* orthorhombic LiMg₂MnO₄ in Cmce: DFT-PBE computed energy band gap 1.14 eV
* layered perovskite K₂SrTa₂O₇: DFT-PBE computed energy band gap 2.14 eV [measured: optical gap 3.8 eV (roughly, at an unstated temperature, by diffuse reflectance, on a powder)]
* tetragonal YNbPd₂Sn₂ in I4̄2d: DFT-HSE06 computed energy band gap 0.93 eV
* Li5Be2Cd3P5 in C2: DFT-HSE06 computed energy band gap 1.88 eV
* monoclinic Cs₂SrMgBi₂ in P2₁/m: r2SCAN+rVV10 computed energy band gap 1.08 eV
* Cs2KCd3P3 in P-62m: DFT-r2SCAN computed energy band gap 0.59 eV
* LaEuFe2O6 in Pmn21: DFT-HSE06 computed energy band gap 2.38 eV
* rhombohedral TlAgPbTe₂ in R3̄m: DFT-HSE06 computed energy band gap 1.01 eV
* In(OH)2F·H2O in Pc: DFT-HSE06 computed energy band gap 5.27 eV
* hexagonal RbVCl₃ in P6₃/mmc: PBE+U computed energy band gap 3.29 eV
* CsPbI3 in P4/mbm: DFT-HSE06 computed energy band gap 1.95 eV
* BaFe3Hf4O12 in Im-3: r2SCAN+U computed energy band gap 3.10 eV
* trigonal Bi₄GeTe₇ in P3̄m1: DFT-HSE06 computed energy band gap 1.01 eV [measured: band gap 0.21 eV (powder, temperature dependence of resistivity in the intrinsic region)]
* tetragonal LuBN₂ in I4̄2d: DFT-HSE06 computed energy band gap 2.91 eV
* triclinic Li₂Mn₃F₁₂ in P1̄: r2SCAN+U computed energy band gap 1.07 eV
* tetragonal Au₃I₅ in I4/m: r2SCAN+D4 computed energy band gap 0.05 eV
* cubic Rb₂PbZnF₆ in Fm3̄m: DFT-HSE06 computed energy band gap 5.49 eV
* CuMnFeO4 in Imma: DFT-r2SCAN computed energy band gap 0.40 eV
* Bi2Ge2Te5 in P-3m1: DFT-HSE06 computed energy band gap 0.26 eV
* Ba3Hf2ZrO9 in P-3m1: DFT-HSE06 computed energy band gap 5.01 eV
* tetragonal Mn₂RuP₂ in P4₂/nmc: DFT-PBE computed energy band gap 0.00 eV
* cubic BaUO₃: DFT-r2SCAN computed energy band gap 0.00 eV
* 1T-ZrSe2 in P-3m1: DFT-HSE06 computed energy band gap 1.05 eV [measured: band gap 1.2 eV (1T)]
* tetragonal HgSe in P4₂/n: DFT-HSE06 computed energy band gap 1.95 eV [measured: HgSe (F-43m): band gap 0.0 eV (zero-gap material)]
* powellite (CaMoO₄): r2SCAN+U computed energy band gap 3.85 eV [measured: band gap 4.76 eV (single crystal, optical absorption edge)]
* orthorhombic LiZnAuS₂ in Pccm: r2SCAN+rVV10 computed energy band gap 2.11 eV
* triclinic ZnGa₃AsTe₄ in P1: DFT-r2SCAN computed energy band gap 1.40 eV
* hexagonal Cs₃Rb₃SeS₂ in P6̄2m: DFT-HSE06 computed energy band gap 2.88 eV
* VSbOF5 in I4mm: r2SCAN+U computed energy band gap 2.98 eV
* antifluorite Mg₂Si: r2SCANh computed energy band gap 0.78 eV [measured: band gap 0.77 eV (extrapolated to 0 K)]
* alpha-Na₃SbS₄: an optimally tuned hybrid with spin-orbit coupling computed energy band gap 3.92 eV
* ZnMoO4 in P63mc: DFT-PBE computed energy band gap 4.45 eV [measured: ZnMoO4 (P2/c): optical gap 3.17 eV (at an unstated temperature, by optical absorption, on a powder of microcrystals)]